{"formula": "rock salt barium selenide", "xc": "GW (G0W0@PBE)", "calculated VBM–CBM gap [eV]": 3.04, "experimental value": "band gap = 3.58 eV"}
{"formula": "Zn6GaAl3O12", "sg": "Cm", "case": "-2% uniaxial strain along [001]", "xc": "PBE0", "calculated VBM–CBM gap [eV]": 3.89}
{"formula": "rhombohedral sodium yttrium fluoride", "sg": "R-3m", "case": "at 5 GPa", "xc": "PBE0@PBE", "calculated VBM–CBM gap [eV]": 10.29}
{"formula": "orthorhombic In₃PSb₂", "sg": "Fmm2", "xc": "DFT (PBE)", "calculated VBM–CBM gap [eV]": 0.00}
{"formula": "cubic LuAuSn", "sg": "F-43m", "xc": "SCAN", "calculated VBM–CBM gap [eV]": 0.27}
{"formula": "SnPbSeTe", "case": "atomically thin sheet", "xc": "WC", "calculated VBM–CBM gap [eV]": 0.45}
{"formula": "tetragonal HgSn₂ZnO₄", "sg": "P4mm", "xc": "r2SCAN meta-GGA", "calculated VBM–CBM gap [eV]": 0.21}
{"formula": "rock salt scandium arsenide", "case": "-1% biaxial strain in the (001) plane", "xc": "DFT-LDA", "calculated VBM–CBM gap [eV]": 0.00, "experimental value": "unstrained ScAs (Fm-3m): band gap = 0 eV (metallic, no gap)"}
{"formula": "SnPbZrRuO6", "sg": "Imm2", "xc": "DFT (PBEsol)", "calculated VBM–CBM gap [eV]": 0.00}
{"formula": "indium phosphide", "xc": "PBE0@PBE", "calculated VBM–CBM gap [eV]": 2.14, "experimental value": "band gap = 1.35 eV (cubic (-43m))"}
{"formula": "rhombohedral InAlPSb", "sg": "R3m", "case": "-2% biaxial strain in the (0001) plane", "xc": "DFT (PBE)", "calculated VBM–CBM gap [eV]": 0.00}
{"formula": "tetragonal BaAl₂ZrO₆", "sg": "P4/mmm", "xc": "DFT (PBEsol)", "calculated VBM–CBM gap [eV]": 1.68}
{"formula": "tetragonal KLaTi₂O₆", "sg": "P4/mmm", "case": "started as Amm2", "xc": "HSE06 hybrid DFT", "calculated VBM–CBM gap [eV]": 3.35}
{"formula": "AgBiS2", "sg": "R-3m", "case": "started as R-3m", "xc": "HSE06@PBE", "calculated VBM–CBM gap [eV]": 1.07, "experimental value": "AgBiS2 (phase not stated): band gap = 0.9 eV (reflectivity)"}
{"formula": "cubic cesium chloride", "sg": "F-43m", "xc": "r2SCAN meta-GGA", "calculated VBM–CBM gap [eV]": 4.94, "experimental value": "CsCl (Pm-3m): band gap = 8.3 eV"}
{"formula": "Ga4P3As", "sg": "Cm", "xc": "HSE06@PBE", "calculated VBM–CBM gap [eV]": 2.16, "experimental value": "GaP0.75As0.25 (alloy, F-43m): band gap = 2.12 eV (300 K, indirect, single-crystal epitaxial film, optical measurement)"}